{"formula": "GePdPtSi", "sg": "Pm, monoclinic", "case": "under uniaxial strain of +2.4% in the [100] direction", "xc": "LDA", "theoretical E_g [eV]": 0.00}
{"formula": "In3AlO6", "sg": "R3", "case": "+1.2% biaxial strain in the (0001) plane", "xc": "WC", "theoretical E_g [eV]": 1.30}
{"formula": "O₄Sn₃Zn", "sg": "Pmm2, orthorhombic", "case": "4.5 GPa", "xc": "HSEsol", "remark": "doubtful: the step to a band edge, which was taken from another method's bands, may not hold here", "theoretical E_g [eV]": 0.44}
{"formula": "HfO₆Pb₂Sn", "sg": "P4/mmm, tetragonal", "case": "8 GPa", "xc": "PBEsol", "theoretical E_g [eV]": 2.47}
{"formula": "In2SeS", "sg": "P-6m2", "xc": "HSE06@PBE", "theoretical E_g [eV]": 1.16}
{"formula": "cesium sodium bismuth chloride", "sg": "P4/mmm, tetragonal", "case": "8 GPa", "lab value": "Cs2NaBiCl6 (Fm-3m) at ambient pressure: optical gap 3.42 eV (UV-vis absorption)", "xc": "HSE06@PBE", "theoretical E_g [eV]": 2.53}
{"formula": "CHfN₂Ti₂", "sg": "P3m1, trigonal", "case": "under uniaxial strain of +1% in the [0001] direction", "xc": "PBE", "theoretical E_g [eV]": 0.00}
{"formula": "MoSSe", "case": "nanosheet", "xc": "PBE", "theoretical E_g [eV]": 1.55}
{"formula": "As₄Ge₃", "sg": "I-43d, cubic", "case": "biaxially strained by -0.8% in the (001) plane", "xc": "r2SCAN", "theoretical E_g [eV]": 0.00}
{"formula": "Ru₃Si₃VZr₂", "sg": "Amm2, orthorhombic", "case": "ε_biax = +2.4% in the (001) plane, all other strains zero", "xc": "PBE", "theoretical E_g [eV]": 0.00}
{"formula": "Ag₂BrH", "sg": "P4/nmm, tetragonal", "xc": "HSE06@PBE", "theoretical E_g [eV]": 1.95}
{"formula": "PdPtS₄", "case": "nanosheet, biaxial in-plane strain ε = +1.5%", "xc": "PBE0@PBE", "theoretical E_g [eV]": 2.37}
{"formula": "HgIn2S4", "sg": "Fd-3m", "lab value": "band gap 2.0 eV (spinel, 300 K, direct, optical)", "xc": "HSE06", "theoretical E_g [eV]": 1.53}
{"formula": "Ni₄Pt₂Si₃", "sg": "Amm2, orthorhombic", "xc": "r2SCAN", "theoretical E_g [eV]": 0.00}
{"formula": "rock-salt lead telluride", "sg": "Fm-3m, cubic", "case": "uniaxial [001] strain of +2.4%, laterally clamped", "lab value": "unstrained PbTe (Fm-3m): band gap 0.3 eV (approximate)", "xc": "RPBE", "theoretical E_g [eV]": 0.76}
{"formula": "KBaI3", "sg": "P4/mbm", "xc": "HSE06@PBE", "theoretical E_g [eV]": 4.17}
{"formula": "ordered Si₀.₅Sn₀.₅", "sg": "P3m1, trigonal", "case": "biaxially strained by +1% in the (11-20) plane", "xc": "PBE", "theoretical E_g [eV]": 0.00}
{"formula": "GeSi5N8", "sg": "I-4", "xc": "LAK", "theoretical E_g [eV]": 4.70}
{"formula": "β-silicon nitride", "lab value": "Si3N4 (amorphous): band gap 5.0 eV (approximate value)", "xc": "mBJ", "theoretical E_g [eV]": 5.72}
{"formula": "rhombohedral barium titanate", "sg": "R3m, rhombohedral", "lab value": "BaTiO3 (P4mm): band gap 3.15 eV", "xc": "GW (G0W0@LDA)", "theoretical E_g [eV]": 3.74}
{"formula": "AuSbTe₂", "sg": "R3m, rhombohedral", "case": "biaxially strained by -1% in the (0001) plane", "xc": "PBE", "theoretical E_g [eV]": 0.00}
{"formula": "AlTaO4", "sg": "I41/a", "xc": "HSE06@PBE", "theoretical E_g [eV]": 5.53}
{"formula": "AuCl₆Cs₂In", "sg": "Pmn2₁, orthorhombic", "xc": "HSE06@PBE", "theoretical E_g [eV]": 2.02}
{"formula": "ordered Al₀.₇₅Ga₀.₂₅Te", "sg": "I422, tetragonal", "case": "3 GPa", "xc": "LDA", "theoretical E_g [eV]": 0.00}